Simulation summary

Formula	Symmetry	Case	Method	Remark	Result	measured
AgAl3	R-3m	-	DFT-PBEsol	-	elastic stiffness c13 77.88 GPa; elastic stiffness c33 139.1 GPa; elastic stiffness c44 40.53 GPa; Hill-averaged Poisson ratio 0.337; vL (polycrystal) 5.373 km s⁻¹; polycrystalline transverse sound velocity 2.666 km s⁻¹	-
fluorite-type niobium dihydride	Fm-3m, No. 225	uniaxial strain ε = +2.4% along [001]	RPBE	-	near-Fermi-level density of states (DOS, window half-width ≈ 0.2 eV) 0.335 states/eV per atom; mean carrier speed at the Fermi energy 5.377 10⁵ m/s; ħω_p (directional average) 5.959 eV; bare in-plane plasma frequency ωp,ab 5.815 eV; Drude plasma energy ħω_p along the c axis 6.237 eV; orientation-averaged ρλ product 8.098 10⁻¹⁶ Ω m²	-
ZnMgO2	R3m, No. 160	uniaxial strain ε = +2.25% along [11-20]	PBE+D3(BJ)+U	-	calculated band gap Eg 2.31 eV	ZnMgO2 (alloy, P63mc): band gap 4.5 eV (film)
ZnCuP	F-43m, No. 216	-	DFT (r2SCAN)	doubtful: the gap is so narrow that the bands may be crossed or inverted	calculated band gap Eg 0.12 eV	-
Ni3LiH4	Pm-3m, No. 221	-	DFT-PBE	-	bulk modulus B0 153 GPa	-
SiGe	Pmma, No. 51	-1% (001) biaxial strain	DFT (r2SCAN)	-	cell parameter a 3.882 Å; length of lattice vector b 3.887 Å; c-axis length 5.583 Å; calculated density 3.971 g cm⁻³; mean NN distance 2.374 Å; shortest Si nearest-neighbour distance 2.358 Å	-
GaScN2	P-4m2, No. 115	fixed ScAlN2 cell	GW (G0W0 from PBE)	-	calculated band gap Eg 3.13 eV	-
PtRu2W	Fm-3m, No. 225	-	PET-MAD-S 1.6 (machine-learned potential)	doubtful: the cell is unstable against strain in DFT	elastic stiffness c11 226.9 GPa; elastic stiffness c12 327.7 GPa; elastic stiffness c44 143.9 GPa	-